Calculated properties

Within GW (G0W0 from PBE), α-CsSnBr<sub>3</sub> is found to have a calculated lowest direct bandgap of 1.096 eV.
Au<sub>2</sub>In in Amm2, #38 (ε<sub>biax</sub> = +3% in the (001) plane, all other strains zero) was studied in optB88-vdW, where its near-Fermi-level density of states (DOS, window half-width ≈ 0.2 eV) equals 0.297 states/eV per atom.
Lu<sub>2</sub>YSc<sub>3</sub>O<sub>9</sub> in P3m1, #156 (biaxial ε<sub>∥</sub> = +3%, (0001) plane) was studied in HSE06, where its calculated lowest direct bandgap equals 5.483 eV.
Within r2SCAN, WMo<sub>2</sub> in P-3m1, #164 (biaxial ε<sub>∥</sub> = +1.2%, (0001) plane) is found to have a lowest ω<sub>opt</sub>(Γ) (< 0 if imaginary) of 174.6 cm-1.
Within PBE, BaSc2Si2O8 in P-3c1 (remark: doubtful) is found to have a hole conductivity effective mass (directional harmonic mean) of 6.748 m_0.
ordered Sn<sub>0.5</sub>Si<sub>0.5</sub>O<sub>2</sub> in Cc, #9 ([010] axis strained uniaxially by -1.2%) was studied in HSE06@PBE, where its calculated lowest direct bandgap equals 5.117 eV.
Within PW91+SOC, TaNb3Se6 in Pm is found to have a calculated band gap of 0.00 eV.
Within PET-OMat-S (machine-learned potential), KCrO<sub>2</sub> in C2/m, #12 (biaxial ε<sub>∥</sub> = +1%, (100) plane) is found to have a V/N of 12.8 A^3/atom. As measured, unstrained KCrO2 (R-3m) has a volume of 11.97 Å³/atom (diffraction).